Task: estimate the DFT-r2SCAN result for cotunnite HfO2 (Pnma) (-3% biaxial strain in the (001) plane).
Answer: calculated energy gap 3.87 eV
In experiments on HfO2 (phase not stated), the band gap is 5.6 eV (approximate, gate dielectric).

Q: What does SOGGA11 give for CuSn2As3 (Cc)?
A: The mean atomic volume is 25.5 Å3/atom.

Task: estimate the DFT-PBEsol result for NiP$_{2}$U (P4/nmm) ((001) in-plane biaxial strain of +1.5%, no out-of-plane cell relaxation).
Answer: calculated energy gap 0.00 eV

Q: What does PET-MAD-S 1.6 (machine-learned potential) give for Ag$_{2}$Lu (P6/mmm)?
A: The bulk modulus K is 78 GPa.

Task: estimate the DFT-PBEsol result for MnWB (P4/mbm).
Answer: DOS within ~0.4 eV of E$_{F}$ 0.808 states/eV per atom, DOS spin polarization near E$_{F}$ 6.07 %, G$_{H}$ 169.9 GPa, Young's modulus (Voigt–Reuss–Hill average) 430.0 GPa, elastic stiffness constant C$_{11}$ 506.4 GPa and elastic stiffness constant C$_{12}$ 213.4 GPa

Task: estimate the DFT (LDA) result for Sc3In (Pm-3m).
Answer: mean atomic volume 21.2 Å3/atom
Experiment gives Sc3In (P63/mmc) a volume of 23.13 Å³/atom (diffraction).

Q: What does PET-OMat-S (machine-learned potential) give for Ag$_{3}$Pt$_{5}$ (Amm2) ((001) in-plane biaxial strain of -1%)?
A: The E(ε) − E(0) is 2.342 meV atom⁻¹ and the avg. in-plane stress (+ = tension) is -2.303 GPa.

Task: estimate the DFT-r2SCAN result for AgTa (P4/mmm).
Answer: mean atomic volume 17.3 Å3/atom